Compound  Space group  Case  Theory  Remark  Result  lab value
SnSi2Ge3  P3m1  Sb substituting for Si (site 2 of 4), 1 in 12  DFT (PBE)  -  lattice constant a 4.119 Å; lattice constant c 20.40 Å; mean distance from the doped site to its 4 nearest neighbours 2.717 Å; change in volume per atom 1.974 %  -
NiPtCoFe  Pmmm, #47  -  SevenNet-0 (machine-learned potential)  -  formation energy -0.06 eV/atom  -
SnMg2SiN4  Pc, #7  -  HSEsol  -  calculated band gap 3.23 eV  -
Al4Ti  Immm, #71  -  CHGNet 0.3.0 (machine-learned potential)  -  volume 16.1 Å³/atom  -
Nb3Sn  Pm-3m  -  PBE+rVV10L  doubtful: it includes the strain energy of another functional's geometry  formation energy -0.10 eV/atom  NbSn0.3333 (alloy, Pm-3n): formation enthalpy = -21.59 kJ/mol (298 K, Knudsen effusion mass spectrometry at high temperature)
ZnCd4HgS6  Pm  -  Stillinger-Weber (force field)  -  volume 24.0 Å³/atom  -
ThCr2Si2-type Pd2BaAs2  -  neutral B at an interstitial site (B_i), 25-atom cell  DFT (PBE)  doubtful: the average over energy may be far from the value at the Fermi level itself, and can even change the other way  density of states within about 0.4 eV of the Fermi level 0.420 states/eV per atom  -
Sn3S2Se4  P3m1, #156  substitutional Cl impurity at the Se site (Cl_Se) (site 4 of 4), 1 in 16  optB88-vdW  -  calculated widest gap near the Fermi level 0.308 eV; calculated gap between filled and empty levels 0.000 eV  -
Sn6VNb5Y  Cmm2, #35  -  PET-OMAD-S (machine-learned potential)  -  volume 20.4 Å³/atom  -
MoSSe  P-3m1, #164  -  HSE03  -  calculated smallest direct gap 1.985 eV  -
TaNbP2  Pc  -  PET-OMAD-S (machine-learned potential)  -  formation energy -1.07 eV/atom  -
NaCl-type calcium telluride  -  (001) facet, 9.4 Å film  DFT (r2SCAN)  -  electron affinity 2.70 eV  CaTe (Fm-3m): electron affinity = 3.53 eV (temperature dependence of conductivity and thermionic emission)
Pb3Ge2Si  P3m1  neutral Pb vacancy (next to 4 Ge), 24-atom cell, from the pure elements  DFT (PBEsol)  -  formation energy 0.60 eV  -
GdCuAl3  I4mm  (100) surface, 6.2 Å film  DFT (PBEsol)  -  surface energy 1.54 J/m2  -
TaWO4  Cmmm  -  DFT (PBE)  -  volume 11.7 Å³/atom  -
rocksalt scandium mononitride  -  -  hybrid DFT (HSE06)  -  calculated smallest direct gap 2.028 eV  smallest direct gap = 2.1 eV (rock-salt)